DFT results

We ran mBEEF on orthorhombic Ag2Rh2Pt5 (Imm2, No. 44) and found that its calculated energy gap is 0.00 eV.

When K2PtI2Br2 (Cmmm) is calculated with PBEsol, the me* is 0.49 m_0.

We ran HSE06 on a Cr-for-Si substitution (CrSi) in cubic SrSiO3 (Pm-3m, No. 221) (on 1 of 8 sublattice sites) and found that its calculated largest spacing between adjacent energy levels near the Fermi level is 1.544 eV, its calculated HOMO-LUMO gap is 1.291 eV, its total spin magnetic moment of the cell is 2 μB and its largest local spin magnetic moment μ_spin is 1.970 μB.

When In3Se4 (R-3m) is calculated with HSE06, the average DOS within approximately ±0.4 eV of the Fermi level is 0.150 states/eV per atom.

We ran HSE06 on the (10-10) surface of ZnRhF6 (R-3) (7.2 Å film) and found that its calculated energy gap is 1.51 eV.

We ran HSE06 on tetragonal SrPtGa3 (I4mm, No. 107) (remark: doubtful: it includes the strain energy of another functional's geometry) and found that its ΔHf is -0.73 eV atom⁻¹.

When neutral Pd on the Se site (PdSe) (next to 4 Ni) in tetragonal PdNi5Se8 (I-4m2, No. 119) (28-atom host supercell) is calculated with HISS, the average DOS within approximately ±0.4 eV of the Fermi level is 0.294 states/eV per atom.

We ran r2SCAN on trigonal InGaAlAs3 (P3m1, No. 156) and found that its ΔHf is -0.47 eV atom⁻¹.

When the (110) facet of cubic FeW3 (Fm-3m, No. 225) (6.5 Å thick film) is calculated with PBEsol, the average DOS within approximately ±0.2 eV of the Fermi level is 0.985 states/eV per atom, the spin polarisation in the vicinity of the Fermi level is 0.06 % and the largest local spin magnetic moment μ_spin is 2.092 μB.

We ran HSE06 on a La-for-W substitution (LaW) in hexagonal WC (P-6m2, No. 187) (on 1 of 18 sublattice sites) (remark: doubtful: the average over energy may be far from the value at the Fermi level itself, and can even change the other way) and found that its average DOS within approximately ±0.4 eV of the Fermi level is 0.243 states/eV per atom.

When rhombohedral Zn4SSe2Te (R3m, No. 160) is calculated with HSE06, the calculated largest spacing between adjacent energy levels near the Fermi level is 1.342 eV and the calculated HOMO-LUMO gap is 1.342 eV.

When a neutral vacancy on the Zn sublattice (VZn) in cubic Sr4Zn (Pm-3m, No. 221) (35-atom supercell, Sr-rich conditions) is calculated with BEEF-vdW (remark: doubtful: it includes the strain energy of another functional's geometry), the E_form is -0.02 eV.

We ran MACE-MPA-0 (machine-learned potential) on trigonal Ag3O (P-31m, No. 162) and found that its volume per atom is 15.8 Å^3/atom. Experimentally, it has a volume of 15.16 Å³/atom (diffraction).

When orthorhombic Ba3ScAlO6 (Cmcm, No. 63) is calculated with HSE06, the calculated energy gap is 3.14 eV.

We ran r²SCAN+rVV10 on an Al-for-Fe substitution (AlFe) in cubic ScMnFe4 (F-43m, No. 216) (on 1 of 16 sublattice sites) and found that its average DOS within approximately ±0.4 eV of the Fermi level is 0.916 states/eV per atom, its spin polarisation in the vicinity of the Fermi level is -55.62 %, its total spin magnetic moment of the cell is 47.79 μB and its largest local spin magnetic moment μ_spin is 3.802 μB.

We ran r2SCAN on orthorhombic TaVPt4Ni2 (C222, No. 21) and found that its density is 16.66 g/cm3, its mean nearest-neighbor separation is 2.659 angstrom, its average distance between Ta and its 12 nearest neighbours is 2.717 angstrom and its average distance between V and its 12 nearest neighbours is 2.705 angstrom.

We ran r2SCAN on a neutral Ge-on-Si antisite in Ta4C2SiGe (P-6m2) (32-atom cell) and found that its mean radial shift ⟨Δr⟩ of the defect's first neighbours (negative if inward) is 0.024 angstrom and its max. displacement of host atoms is 0.025 angstrom.

When neutral Bi on the Ga site (BiGa) in hexagonal Sc10Ga3Bi3 (P-62m, No. 189) (32-atom host supercell) is calculated with r2SCAN, the mean radial shift ⟨Δr⟩ of the defect's first neighbours (negative if inward) is 0.084 angstrom and the max. displacement of host atoms is 0.152 angstrom.

We ran PBEsol on the (101) surface of CaWO4 (I41/a) (4.7 Å film) and found that its calculated energy gap is 4.98 eV.

When the (001) surface of K2HgCl4 (C2/m) (13.8 Å film) is calculated with HSE06, the specific surface energy is 0.09 J m⁻².

We ran HSE06@PBE on the (11-20) facet of trigonal InAlPSb (P3m1, No. 156) (4.2 Å thick film) and found that its calculated lowest direct bandgap is 2.506 eV.

When a C-for-N substitution (CN) (site 3 of 3) in monoclinic Ga4N3P (Pm, No. 6) (on 1 of 12 sublattice sites) is calculated with vdW-DF2 (remark: doubtful), the total spin magnetic moment of the cell is 0.259 μB and the largest local spin magnetic moment μ_spin is 0.031 μB.

We ran PBEsol on a neutral vacancy on the Al sublattice (VAl) in hexagonal Hf4ZnAlN2 (P-6m2, No. 187) (32-site supercell, all Δμ = 0 relative to the elemental phases) and found that its E_form is 3.33 eV.

We ran SOGGA on the (010) facet of orthorhombic V11Cr (Cmmm, No. 65) (6.3 Å thick film) (remark: doubtful: it includes the strain energy of another functional's geometry) and found that its specific surface energy is 2.89 J m⁻².